Simulation summary

Experimentally, KRuO4 (I41/a) has a volume of 17.03 Å³/atom (diffraction). MACE-MPA-0 (machine-learned potential) predicts that scheelite-type potassium perruthenate has an atomic volume of 19.2 Å^3/atom. HSE predicts that the (10-11) surface plane of Cu2SnP2 [P-3m1, #164] (8.8 Å thick film) has a N(E) within ~0.2 eV of EF of 0.319 states/eV per atom. rVV10+SOC gives ordered LaRuIrAs1.5P0.5 [C2, #5] a formation energy from the elements of -0.71 eV/atom. GGA-PBEsol predicts that the (11-20) surface plane of Co3Ag [P-6m2, #187] (6.4 Å thick film) has a work function φ of 4.49 eV. r²SCAN predicts that Pb substituting for Ru (site 2 of 2) in Ru2Si [Pnma] (1 in 16) has a length of lattice vector a of 5.365 angstrom, a unit cell dimension b of 3.986 angstrom, a lattice parameter c of 7.549 angstrom, a ⟨dNN⟩ (dopant site, 13-fold coordination) of 2.836 angstrom and a relative change in volume per atom of 3.606 %. HISS predicts that the (100) surface of Co2Pt2Ni5 [C2/m] (10.2 Å film) has a N(E) within ~0.2 eV of EF of 0.238 states/eV per atom, a spin polarization near EF of -8.50 % and a largest single-site spin moment (m_max) of 2.466 μ_B. RS-DDH gives Sr3SnGe2F18 [R32, #155] a computed Eg of 11.50 eV. LDA predicts that MnFePd2Ni4 [P4/mmm, #123] (ε_biaxial = +0.5%, strain plane (001)) (remark: doubtful: the average over energy may be far from the value at the Fermi level itself, and can even change the other way) has a spin polarization near EF of -17.13 %. HSE predicts that the (010) surface of LaZn5Ga2 [Immm] (14.1 Å film) has a work function φ of 4.08 eV. MS-PBEl gives NiAg2Cu4 [Cm] (remark: doubtful: it includes the strain energy of another functional's geometry) a formation energy from the elements of 0.13 eV/atom. HSE predicts that a neutral Mg-on-Y antisite in Mg2YSnN [P4/mmm] (30-atom cell, from the pure elements) (remark: doubtful: it includes the strain energy of another functional's geometry) has an energy of formation of 2.30 eV. HSE predicts that the point defect Ge_Si in Cu2HgSiS3Te [Cm, #8] (1 in every 4 substituted) has a computed largest eigenvalue gap in the neighborhood of the Fermi level of 1.168 eV and a computed HOMO-LUMO energy gap ΔEHL of 1.168 eV.